| Compound | Space group | Method | Average volume per atom [Å³ per atom] | experimental value |
|---|---|---|---|---|
| PtPdSe2 | P-4m2 | r2SCAN meta-GGA | 21.8 | - |
| AlGaAg | C2/m | r2SCAN meta-GGA | 17.3 | - |
| Fe5CaAs3 | P21/m | r2SCAN meta-GGA | 15.2 | volume 14.78 Å³/atom (293 K, diffraction) |
| AlHfFe2 | Fm-3m | r2SCAN meta-GGA | 14.4 | - |
| Ir3UB2 | P6/mmm | r2SCAN meta-GGA | 13.5 | volume 13.24 Å³/atom (diffraction) |
| RbMn3C4O12 | R32 | r2SCAN+U | 11.5 | - |
| C2H12N2O16S3U2 | P1 | r2SCAN+rVV10 | 10.7 | - |
| Sr2ZnCoO2Se2 | P3m1 | r2SCAN meta-GGA | 20.4 | - |
| V4LiO10 | P1 | r2SCAN+U | 14.0 | - |
| AuPd6La2 | P-3m1 | r2SCAN meta-GGA | 19.6 | - |
| AgCoCaGe | P4/nmm | r2SCAN meta-GGA | 19.4 | - |
| SrLa3Fe4O12 | Pm | r2SCAN+U | 12.0 | - |
| OsEu6O12 | R-3 | r2SCAN meta-GGA | 14.3 | - |
| dietzeite (Ca2CrO4(IO3)2·H2O) | - | r2SCAN meta-GGA | 13.6 | - |
| Zn4CuIr | Cmcm | r2SCAN meta-GGA | 13.2 | - |
| AuPt3La2As4 | P-4m2 | r2SCAN meta-GGA | 20.2 | - |
| GaNiRh2 | Fm-3m | r2SCAN meta-GGA | 13.0 | - |
| SnAlMg6 | P4/mmm | r2SCAN meta-GGA | 21.5 | - |
| IrCrNbTi | F-43m | r2SCAN meta-GGA | 14.8 | - |
| MnSbO2At | P21/m | r2SCAN+rVV10 | 21.7 | - |
| GdCsSe2 | R-3m | r2SCAN+rVV10 | 32.6 | - |
| RuCa2P4 | P21/c | r2SCAN meta-GGA | 19.3 | - |
| Cu3Zn | Pmmn | r2SCAN meta-GGA | 11.9 | - |
| Sn3La5Ba | P63/mcm | r2SCAN meta-GGA | 33.5 | - |